1. Tl4CdF6 in R-3c: r2SCAN meta-GGA volume 19.5 Å³/atom
2. Li6AlSb3 in P21/m: r2SCAN meta-GGA volume 21.6 Å³/atom
3. monoclinic ordered TlIn1.5Ga0.5I3 in #12: r2SCAN+rVV10 volume 40.1 Å³/atom
4. monoclinic TlCaHgBr5 in #15: r2SCAN+rVV10 volume 34.1 Å³/atom
5. orthorhombic CaYAuSi3 in #69: r2SCAN meta-GGA volume 20.3 Å³/atom
6. monoclinic Zr5Mo in #12: r2SCAN meta-GGA volume 21.8 Å³/atom
7. Ba3La7Cr7Ti3O30 in P1: r2SCAN+U volume 12.1 Å³/atom
8. cubic ZrCu in #221: r2SCAN meta-GGA volume 17.4 Å³/atom
9. tetragonal Nb4MoSn2Si in #140: r2SCAN meta-GGA volume 17.7 Å³/atom
10. tetragonal Cs3O(NO2) in #108: r2SCAN meta-GGA volume 26.2 Å³/atom
11. SrTmAgSe3 in P21/m: r2SCAN+rVV10 volume 25.3 Å³/atom
12. tetragonal Nb4Ni5Sn5 in #82: r2SCAN meta-GGA volume 18.6 Å³/atom
13. monoclinic Ba5NiAu in #15: r2SCAN meta-GGA volume 48.6 Å³/atom
14. orthorhombic LiCrSnS4 in #74: r2SCAN meta-GGA volume 19.8 Å³/atom
15. orthorhombic BaRuSi in #63: r2SCAN+rVV10 volume 29.0 Å³/atom
16. orthorhombic SrNi2Sn in #51: r2SCAN meta-GGA volume 20.3 Å³/atom
17. cubic AgCu7F12 in #204: r2SCAN meta-GGA volume 11.6 Å³/atom
18. tetragonal ZrO2 in #85: r2SCAN meta-GGA volume 10.9 Å³/atom; vs experiment: ZrO2 (P21/c): volume 11.70 Å³/atom (diffraction)
19. wurtzite-stannite Cu2MnGeS4: r2SCAN meta-GGA volume 19.0 Å³/atom
20. orthorhombic BaCaMgBi2 in #36: r2SCAN+rVV10 volume 34.6 Å³/atom
21. triclinic FrCuFeF6 in #1: r2SCAN+U volume 15.8 Å³/atom
22. tetragonal NpFeCoP2 in #119: r2SCAN meta-GGA volume 14.7 Å³/atom
23. LiAg2PbF8 in P1: r2SCAN meta-GGA volume 13.4 Å³/atom
24. monoclinic C18H13NO in #15: r2SCAN+rVV10 volume 9.3 Å³/atom